Simulation summary

According to PET-OMat-S+D3(BJ) (machine-learned potential), ordered Cs2NaAs0.5P0.5 in P-6m2 (remark: without LO-TO splitting) has a maximum zone-center phonon frequency (no LO-TO splitting) of 168 cm^-1.

At the r²SCAN level, In2YS3 in P-3m1 (remark: without LO-TO splitting) shows a maximum zone-center phonon frequency (no LO-TO splitting) of 260 cm^-1.

Experimentally, unstrained HfO2 (P21/c) has a highest zone-centre phonon of 773 cm⁻¹ (Raman scattering). According to GGA-PBEsol, HfO2 in P4_2/nmc ((001) biaxial strain, ε = -3.6%) (remark: without LO-TO splitting) has a maximum zone-center phonon frequency (no LO-TO splitting) of 750 cm^-1.

At the r²SCAN level, SrHfO3 in Cmcm (-1% biaxial strain in the (001) plane) (remark: without LO-TO splitting) shows a maximum zone-center phonon frequency (no LO-TO splitting) of 834 cm^-1.